## HfSnS4 (I41/a), (110) surface, 4.4 Å film
PBE0@PBE results
conduction band minimum below the vacuum level: 4.05 eV

## AgPb (Pm-3m)
PBEsol results
average volume per atom: 22.9 Å3/atom

## Li4As3PSe8 (No. 8)
PET-OMat-S (machine-learned potential) results
K_0: 19 GPa

## Sr2CN2Cl2 (C2/m), (100) surface, 9.5 Å film
PBEsol results
mean nearest-neighbour distance: 2.030 Å
slab thickness d between the centres of the outermost atoms: 7.392 Å
closest atom–atom distance: 1.236 Å

## WSSe (P-6m2), neutral Se-on-S antisite, 24-atom cell, from the pure elements
PBE+D3(BJ) results
defect formation enthalpy ΔH_f: 0.55 eV

## SrAlInS4 (Ama2)
WC results
remark: doubtful: it includes the strain energy of another functional's geometry
enthalpy of mixing ΔH_mix from the Cccm end members SrIn2S4 and SrAl2S4: 5.775 meV/atom

## CoNi2S4 (No. 141), neutral nickel on the cobalt site, 28-site supercell
r2SCAN+rVV10 results
electronic density of states near the Fermi level (within about 0.4 eV): 0.513 states/eV per atom

## rutile germanium dioxide (001) surface (No. 136), 10.2 Å thick
PBE+D3(BJ) results
conduction band minimum below the vacuum level: 6.50 eV

## Ga2Al3AsSb4 (Cm)
PBEsol results
lattice parameter along the a axis: 7.411 Å
lattice parameter b: 4.279 Å
lattice parameter c: 17.66 Å

## CuAl (R-3m), (11-20) surface, 8.2 Å film
EAM (force field) results
γ_surf: 1.43 J m⁻²

## InGa4YN6 (No. 156), oxygen substituting for nitrogen (site 3 of 6), 1 out of 18
PBEsol results
computed largest eigenvalue gap in the neighborhood of the Fermi level: 0.381 eV
computed energy separation between the highest filled and lowest empty states: 0.000 eV

## NaCoF4 (No. 65)
PET-OMat-S (machine-learned potential) results
lowest optical-branch frequency at the BZ center (negative for an imaginary mode): 91.01 cm⁻¹

## magnesium phosphide (11-20) surface (No. 164), 12.4 Å thick
HSE06 results
computed E_g: 1.62 eV
lab value: bulk Mg3P2 (Ia-3): band gap = 1.6 eV (approximate value)

## tungsten (111) surface, 16.4 Å thick
r2SCAN+rVV10 results
work function Φ: 4.35 eV
lab value: work function = 4.6 eV ((111) face, clean substrate before CO adsorption)

## C49 zirconium disilicide (001) surface, 5.5 Å thick
PBE results
remark: doubtful: it includes the strain energy of another functional's geometry
γ_surf: 1.64 J m⁻²

## ordered CuIn0.5Al0.5O2 (10-10) surface (No. 164), 10.6 Å thick
PBEsol results
conduction band minimum below the vacuum level: 4.47 eV

## ScCu2InO4 (No. 164), tin substituting for scandium, 1 out of 4
LDA results
substitution energy: 6.29 eV

## AgBiAsI (No. 160)
HSE06+D3(BJ) results
remark: doubtful: the cells may differ in a second way, such as a distortion that only some of them made, so their differences needn't come from the stated change
computed E_g: 0.53 eV

## TiSnSe4 (No. 164), aluminum substituting for titanium, +1% biaxial strain in the (0001) plane, 1/4 doping
PBE results
electronic density of states near the Fermi level (within about 0.4 eV): 0.237 states/eV per atom

## B2 AuMg (110) surface, 4.6 Å thick
LDA results
remark: doubtful: it includes the strain energy of another functional's geometry
γ_surf: 1.03 J m⁻²

## Cu2Sb-type diiron arsenide
LDA results
electronic density of states near the Fermi level (within about 0.2 eV): 0.970 states/eV per atom
spin polarisation in the vicinity of the Fermi level: -72.80 %
maximum spin magnetic moment on a single atom: 2.450 μB
lab value: ordered moment = 2.05 μB (Cu2Sb type, for Fe, site M(II))

## InGaNAs (No. 156), neutral missing nitrogen atom, 36-site supercell
PBE results
electronic density of states near the Fermi level (within about 0.4 eV): 0.147 states/eV per atom

## ordered In0.5Ga0.5S (No. 160), atomically thin sheet, 2-layer
HSE06@PBE results
remark: doubtful
conduction band minimum below the vacuum level: 4.56 eV

## CuInAl (Fmmm), (110) surface, 8.8 Å film
PBEsol results
γ_surf: 0.97 J m⁻²

## marcasite-type ruthenium diantimonide (010) surface, 13.3 Å thick
LAK results
remark: doubtful: the gap is so narrow that the bands may be crossed or inverted
computed minimum direct band gap: 0.452 eV
lab value: bulk RuSb2 (orthorhombic marcasite-type, Pnnm): smallest direct gap = 0.79 eV (single crystal, along c, infrared reflectivity)

## Ti2AgZn (110) surface (No. 123), 6.0 Å thick
PBE results
remark: doubtful: it includes the strain energy of another functional's geometry
γ_surf: 1.55 J m⁻²

## Ge2Sb2S5 (No. 164), atomically thin sheet, 1L nanosheet
rev-vdW-DF2 results
IP: 5.75 eV

## CuPt-type In0.5Ga0.5As (11-20) surface, 4.2 Å thick
HSE06 results
conduction band minimum below the vacuum level: 3.29 eV

## lonsdaleite (carbon) (No. 194), (0001) surface, 12.5 Å film with H-terminated surfaces
PBE+D3(BJ) results
conduction band minimum below the vacuum level: 0.86 eV

## Li16Nb2N8O (No. 148), neutral missing lithium atom (next to 6 Li and 4 N), 27-site supercell
PBE results
average outward breathing displacement of the defect's nearest neighbours: -0.081 Å
maximum displacement of a host atom from its unrelaxed position: 0.220 Å

## SnSiGe2 (R3m), (11-20) surface, 4.2 Å film, hydrogen-capped
PBE results
conduction band minimum below the vacuum level: 3.21 eV

## NiAs-type chromium monotelluride
PBEsol results
net magnetization: 1.70 μ_B/atom
lab value: saturation moment per atom = 1.15 μB (NiAs-type hexagonal, 2 K, vibrating sample magnetometry)